Simulation summary

PW91 predicts that nickel monoxide in R-3m has a maximum local spin moment of 1.328 Bohr magnetons. When it is measured, the ordered moment is 2 μB (rhombohedral, for Ni, neutron diffraction).
WC gives LiCoF4(010) surface in P2_1/c (slab thickness = 4.8 Å) (remark: not the ground state) a maximum local spin moment of 3.030 Bohr magnetons.
DFT-LDA gives neutral H in an interstitial position in alpha-tungstic oxide in P4/nmm (biaxial ε∥ = -0.8% on (001), 32 atoms/cell) (remark: doubtful) a maximum local spin moment of 0.331 Bohr magnetons.
HSEsol predicts that a neutral missing Ge atom (next to 1 Ge and 3 Si) in ordered Si0.5Ge0.5 in P1 (supercell of 36 atoms) has a maximum local spin moment of 0.175 Bohr magnetons.
DFT (PBE) predicts that a neutral Mn-on-Ni antisite (site 2 of 2) in Ni6MnO8 in R-3m (30-atom cell) has a maximum local spin moment of 3.752 Bohr magnetons.
HSE03 gives NiP2SnSe6 in C2 a maximum local spin moment of 1.447 Bohr magnetons.
DFT (PBE) gives bismuth chromite in R32 a maximum local spin moment of 2.839 Bohr magnetons. Experimentally, BiCrO3 (C2/c) has an ordered moment of 2.55 μB (for Cr, by neutron diffraction).
DFT (PBE) predicts that HFeSe2 in Pnnm (under +0.8% of biaxial strain in the (001) plane (on the ordered crystal's own axes)) has a maximum local spin moment of 0.732 Bohr magnetons.
DFT (PBE) predicts that ordered Hf0.5Ti0.5VO4 in Pmmm has a maximum local spin moment of 0.831 Bohr magnetons.
r2SCAN meta-GGA predicts that the (11-20) surface of LiCrSSe in R3m (5.4 Å film) has a maximum local spin moment of 3.353 Bohr magnetons.
DFT (PBEsol) gives a neutral missing Ti atom in ordered Hf0.25Zr0.25Ti0.5O2 in C222 (supercell of 36 atoms) (remark: doubtful) a maximum local spin moment of 0.522 Bohr magnetons.
DFT (PBEsol) predicts that TiIn3O6 in R3 has a maximum local spin moment of 0.241 Bohr magnetons and a formation energy referenced to the R-3c phases of In2O3 and Ti2O3 of 44.76 meV atom⁻¹.